Task: estimate the r2SCAN meta-GGA result for NaTl2InF6 (Fm-3m).
Answer: calculated lowest direct bandgap 4.77 eV and bandgap calculated with spin–orbit coupling (SOC) 4.58 eV

Task: estimate the HSE06 hybrid DFT result for Sc₂TiO₅ (Cmc2₁, orthorhombic).
Answer: calculated lowest direct bandgap 5.03 eV and bandgap calculated with spin–orbit coupling (SOC) 4.98 eV

Q: What does HSE06 hybrid DFT give for SrCuScTe2S (Cmcm)?
A: The calculated lowest direct bandgap is 1.51 eV, the bandgap calculated with spin–orbit coupling (SOC) is 0.91 eV and the calculated SOC-corrected minimum direct gap is 1.36 eV.

Q: What does HSE06 hybrid DFT give for Cd₂P₂Se₆ (cadmium phosphorus triselenide) (C2/m, monoclinic)?
A: The calculated lowest direct bandgap is 2.49 eV and the bandgap calculated with spin–orbit coupling (SOC) is 2.05 eV.
In the lab, Cd2P2Se6 (R-3) shows a band gap of 2.29 eV.

Q: What does HSE06 hybrid DFT give for K₂Np₃O₈(TeO₃)₂ (P-1, triclinic)?
A: The calculated lowest direct bandgap is 3.36 eV.

Task: estimate the r²SCAN+U result for Ni₃Mn₂Nb(PO₄)₆ (P1, triclinic).
Answer: calculated lowest direct bandgap 0.21 eV

Q: What does HSE06 hybrid DFT give for C₁₀H₁₂Br₄CoN₂ (P-1, triclinic)?
A: The calculated lowest direct bandgap is 3.58 eV.

Task: estimate the HSE06 hybrid DFT result for Sr₆Si₂O (P2₁/c, monoclinic).
Answer: calculated lowest direct bandgap 0.66 eV and bandgap calculated with spin–orbit coupling (SOC) 0.58 eV

Q: What does HSE06 hybrid DFT give for CuMoO₄ (copper(II) molybdate) (P-1, triclinic)?
A: The calculated lowest direct bandgap is 3.54 eV.

Task: estimate the HSE06 hybrid DFT result for C₁₈H₁₆FN (P-1, triclinic).
Answer: calculated lowest direct bandgap 4.08 eV and bandgap calculated with spin–orbit coupling (SOC) 4.08 eV

Task: estimate the HSE06 hybrid DFT result for Ba₄FeRh₂O₉ (P321, trigonal).
Answer: calculated lowest direct bandgap 1.41 eV

Q: What does HSE06 hybrid DFT give for KNa₃Au₂Sb₂ (Pm, monoclinic)?
A: The calculated lowest direct bandgap is 1.04 eV, the bandgap calculated with spin–orbit coupling (SOC) is 0.68 eV and the calculated SOC-corrected minimum direct gap is 0.94 eV.

Q: What does HSE06 hybrid DFT give for RaGaSnH (P3m1, trigonal)?
A: The calculated lowest direct bandgap is 0.69 eV, the bandgap calculated with spin–orbit coupling (SOC) is 0.54 eV and the calculated SOC-corrected minimum direct gap is 0.54 eV.

Task: estimate the r²SCAN+rVV10 result for PbPtH2F8 (C2/m).
Answer: calculated lowest direct bandgap 2.95 eV and bandgap calculated with spin–orbit coupling (SOC) 2.47 eV

Q: What does HSE06 hybrid DFT give for NaTlMnCl4 (P21/m)?
A: The calculated lowest direct bandgap is 5.05 eV and the bandgap calculated with spin–orbit coupling (SOC) is 4.55 eV.

Task: estimate the r²SCAN+rVV10 result for Ra₂CdO₂Cl₂ (C2/m, monoclinic).
Answer: calculated lowest direct bandgap 3.83 eV and bandgap calculated with spin–orbit coupling (SOC) 3.46 eV